Calculated properties

When Sc6Te5BrS6 [C2/m, monoclinic] (close dopant pair) is calculated with HSE06 (remark: doubtful: it includes the strain energy of another functional's geometry), the pair association energy (negative favors association) is -1.371 eV.
We ran BEEF-vdW on Li2ScMnSe4 [P2/m, monoclinic] and found that its density of electronic states g(E) within roughly 0.4 eV on either side of the Fermi level is 0.222 states/eV per atom, its spin polarisation in the vicinity of the Fermi level is 90.35 % and its largest local magnetic moment (spin contribution) is 3.770 μB.
We ran SevenNet-0 (machine-learned potential) on ZrTiFe4Zn40 [F-43m] and found that its volume is 14.6 Å³ per atom.
We ran PET-OMat-S (machine-learned potential) on Sb substituting for Te in K3TaSeTe3 [R3m] (1 in 12) and found that its substitutional energy is 1.90 eV.
We ran HSE06 on Ru2PtNiAl4 [R-3m, rhombohedral] (remark: doubtful: it includes the strain energy of another functional's geometry) and found that its enthalpy of formation is -0.97 eV per atom.
We ran optB88-vdW on RuGa2 [Fddd, orthorhombic] (remark: doubtful: it includes the strain energy of another functional's geometry) and found that its enthalpy of formation is -0.34 eV per atom. Experimentally, it has a formation enthalpy of -123 kJ/mol, or -0.425 eV per atom (give or take 0.017, by direct synthesis calorimetry).
We ran PBEsol on a (11-20)-oriented Mo2C surface [R-3m, rhombohedral] (thickness t = 10.4 Å) and found that its WF is 4.13 eV. Experimentally, Mo2C (phase not stated) has a work function of 4.74 eV.
When HgSbAs [P3m1, trigonal] is calculated with PBEsol, the volume is 24.7 Å³ per atom.